Computed values

- Al₄SnGeTe₂ in I4̄, +2.4% uniaxial strain along [110]: ωB97X calculated energy gap 5.31 eV
- NbCr5Mo6 in Immm: PET-OMat-S (machine-learned potential) G_Hill 96.85 GPa, VRH Young's modulus 254.7 GPa, Poisson's ratio (Hill) 0.315, longitudinal sound speed in the polycrystalline material 6.311 km/s, transverse sound velocity v_t of the polycrystalline aggregate 3.281 km/s, Debye temperature from elastic wave velocities 450.5 K
- MnRhCoAl in F-43m: HSE06 average DOS within approximately ±0.2 eV of the Fermi level 0.459 states/eV per atom, spin polarisation of the electronic states near the Fermi level -48.63 %, G_Hill 72.62 GPa, VRH Young's modulus 185.3 GPa, C11 207.6 GPa, C12 102.9 GPa
- C₁₀H₁₀I₂CdN₆O₂ in P1̄: DD-r2SCANH calculated energy gap 4.02 eV
- Y₂AuIr in Fm3̄m: PBEsol average DOS within approximately ±0.2 eV of the Fermi level 0.526 states/eV per atom, mean Fermi speed 6.642 10⁵ m/s, G_Hill 39.20 GPa, VRH Young's modulus 106.0 GPa, C11 167.8 GPa, C12 95.27 GPa
- BaNbP₂ in R3̄m: PBEsol+DMFT largest paramagnetic-state d-shell local moment at long times 0.225 μB, largest unscreened (instantaneous) d-shell local moment 1.728 μB, ratio of the quasiparticle effective mass to the band mass 1.141
- Ti5Ru6Al in Immm: MACE-MPA-0 (machine-learned potential) lowest q = 0 optical phonon frequency ν_opt (minus sign if imaginary) 146.5 cm⁻¹
- Mg₂CdZnTe₄ in I4̄2m, +2% biaxial strain in the (001) plane, other dimensions held: PET-MAD-S 1.6+D3(BJ) (machine-learned potential) energy relative to the unstrained structure 6.619 meV per atom, direction-averaged in-plane stress σ_ip (positive for tension) 1.592 GPa
- PuIn₂ in Fd3̄m: r²SCAN magnetic moment 1.99 μB per atom
- RhSn₂ in Cmce, -1% uniaxial strain along [100]: PBEsol (remark: doubtful: the average over energy may be far from the value at the Fermi level itself, and can even change the other way) average DOS within approximately ±0.4 eV of the Fermi level 0.384 states/eV per atom
- Ta₂Ir in I4/mmm, +1% uniaxial strain along [001]: HSE06 calculated energy gap 0.00 eV
- W₆Ru₇ in R3̄m: HSEsol average DOS within approximately ±0.4 eV of the Fermi level 0.774 states/eV per atom
- GaAl₃B₂N₆ in P3m1, at 10 GPa: PBE0 calculated energy gap 5.84 eV
- BaReF₆ in R3̄m: AM05 magnetic moment 0.38 μB per atom
- Ag2CuInS4 in Ama2: vdW-DF-cx average DOS within approximately ±0.4 eV of the Fermi level 0.636 states/eV per atom
- TiNb₆Au in Amm2: PET-MAD-S 1.6 (machine-learned potential) (remark: without LO-TO splitting) highest Γ-point phonon frequency 238 cm⁻¹
- WNb in Cmme: PBEsol average DOS within approximately ±0.2 eV of the Fermi level 0.625 states/eV per atom, mean Fermi speed 6.206 10⁵ m/s
- MgAg4As2 in R-3m: PET-OMat-S (machine-learned potential) (remark: without LO-TO splitting) highest Γ-point phonon frequency 182 cm⁻¹
- Hg₂ZnSSe₂ in Cmc2₁: PET-MAD-S 1.6 (machine-learned potential) (remark: without LO-TO splitting) highest Γ-point phonon frequency 297 cm⁻¹
- V₅Ru₃ in P4/mmm: PBEsol lowest q = 0 optical phonon frequency ν_opt (minus sign if imaginary) 86.75 cm⁻¹
- Pt₂NiSn in P4/mmm: RPA@PBEsol (remark: doubtful: it includes the strain energy of another functional's geometry) formation energy per atom -0.41 eV per atom
- Co3Sb in Pm-3m: PET-OMat-S (machine-learned potential) longitudinal sound speed in the polycrystalline material 5.260 km/s, transverse sound velocity v_t of the polycrystalline aggregate 2.880 km/s, Debye temperature from elastic wave velocities 410.0 K
- BaMgZn₂ in R3m: PBEsol C13 18.06 GPa, C33 41.60 GPa, C44 9.91 GPa, Poisson's ratio (Hill) 0.285, longitudinal sound speed in the polycrystalline material 3.415 km/s, transverse sound velocity v_t of the polycrystalline aggregate 1.872 km/s
- Nb2MnAu9 in P4/mmm: HSE06 (remark: doubtful) V/N 17.8 Å³ per atom
- IrIn2 in Fddd: vdW-DF3-opt1 calculated energy gap 0.00 eV
- Pt₄TiSSe₉ in P3m1: r2SCAN+rVV10 formation energy per atom -0.63 eV per atom
- CO₂ in Pnma: HSE06+D3 G_Hill 3.26 GPa, VRH Young's modulus 8.42 GPa, Poisson's ratio (Hill) 0.293; vs experiment: CO2 (Pa-3): Poisson's ratio = 0.26 (80 K); CO2 (solid, Pa-3): Young's modulus = 13.12 GPa (80 K)
- Ni₄AgSe₈ in F4̄3m, +1.6% uniaxial strain along [111]: MS0 average DOS within approximately ±0.4 eV of the Fermi level 0.522 states/eV per atom
- CdPb₄S₅ in I4/mmm, +2% uniaxial strain along [100]: HSE06 cell length c 29.31 Å, mass per unit volume 7.051 g/cc, ⟨d_NN⟩ 2.717 Å, smallest first-neighbour distance of sulfur 2.590 Å, distance from S to its farthest first-shell neighbor 3.297 Å, average strain perpendicular to the loading direction -0.559 %
- K₃BiAs₆Se₁₂ in P3̄, +2% uniaxial strain along [1-100]: r2SCANh calculated direct band gap 2.172 eV
- HfTiCu in P4/nmm, -1.5% biaxial strain in the (110) plane: r²SCAN V/N 16.6 Å³ per atom
- AgCeCu₂ in P6₃/mmc: MS1 magnetic moment 0.25 μB per atom